Simulation summary

NaTlSb2S4 [C2] | r2SCAN+rVV10 | mean electron mass: 0.65 electron masses
F1 O2 V1 [P2$_{1}$/m] | r2SCAN+rVV10 | energy above competing phases: 8 meV/atom
Be1 Pd3 [P4/mmm] | phonons alone in PBEsol, at 300 K | mean free path of electrons at 300 K: 22.5 nm
Au2 Ca3 Mg2 Te2 [R$\bar{3}$m] | r2SCAN+rVV10 | net moment: 0.00 μB per atom
Ge1 Pd1 S3 [Pmma], temperature: 300, bands: hse06, carriers: holes, doping: 19 | strained cells' stresses (r2SCAN+rVV10) | longitudinal modulus, as AMSET was given it: 53 GPa
Na3AlBi2 [Ibam] | r2SCAN+rVV10 | volume: 29.0 Å³ per atom
Se4 Si1 Ti1 [C2/m] | r2SCAN+rVV10 | static permittivity: 19.3
La2Ru2I [P63/mmc] | r2SCAN+rVV10 | volume: 28.6 Å³ per atom
O1 S2 Sb2 [P4/nmm] | HSE06 | theoretical band gap: 0.49 eV
B4 H2 Sc2 Zr1 [R$\bar{3}$m] | r2SCAN | net moment: 0.00 μB per atom
BaCl$_{2}$·2H$_{2}$O [P2$_{1}$/c] | r2SCAN | net moment: 0.00 μB per atom
Ca1 In4 Pd1 [Cmcm] | r2SCAN | volume: 23.6 Å³ per atom
TiP-type HfP [P6$_{3}$/mmc] | anisotropic Eliashberg theory in PBEsol | superconducting temperature by anisotropic Eliashberg theory: 0.0 K
As2 Cl1 O4 Y1 [P2/c] | r2SCAN+D4 | volume: 14.7 Å³ per atom
rock-salt SnSe [Fm-3m] | r2SCAN+rVV10 | density: 6.13 g/cm³ | energy above competing phases: 40 meV/atom | cohesive energy: 3.52 eV/atom | states at Fermi level: 0.01 per eV per atom [experiment: SnSe (Pnma): density 6.18 g/cm³ (theoretical (fully dense) density), cohesive energy 619 kJ/mol (heats of formation)]
K1 Nb5 O13 [Pbcm] | r2SCAN (remark: or more) | hole mass in the heaviest direction: 50 mₑ
Cs1 Cu2 S2 [I4/mmm] | r2SCAN+rVV10 | ratio of the second-greatest to the greatest of the three principal plasma energies: 1
ordered CuAs$_{1.5}$P$_{0.5}$ [P$\bar{1}$] | r2SCAN | energy above competing phases: 29 meV/atom
epsilon-VO(PO4) [Cc] | HSE06 | theoretical least direct gap: 3.34 eV
Cd1 Li1 Sb2 [P4/mmm] | r2SCAN | density: 6.42 g/cm³ | cohesive energy: 2.01 eV/atom | states at Fermi level: 0.474 per eV per atom
Ba1 Ge6 [Cmcm] | r2SCAN | density: 5.89 g/cm³ | energy above competing phases: 91 meV/atom | cohesive energy: 3.80 eV/atom | states at Fermi level: 0.31 per eV per atom
Ca1 Co2 Si2 [I4/mmm] | PBEsol | net moment: 0.00 μB per atom
As1 P1 [C2/m] | HSE06 | theoretical band gap: 0.43 eV [experiment: P0.5As0.5 (alloy, Cmce): band gap 0.26 eV (absorption edge from polarised infrared reflection)]
In2 Sn2 Sr1 [C2/m] | r2SCAN | theoretical band gap: 0.00 eV